PrCo4B (P6/mmm): calculated and measured properties

Volume: calculated: r²SCAN 12.91 Å³/atom; PBE 12.92 Å³/atom | measured: 13.02 Å³/atom (diffraction)
Lattice constant a: calculated: PBE 5.123 Å | measured: 5.114 Å (CeCo4B type, 298 K); 5.118 Å (diffraction)
Lattice constant c: calculated: PBE 6.821 Å | measured: 6.875 Å (CeCo4B type, 298 K); 6.888 Å (CeCo4B type, 298 K)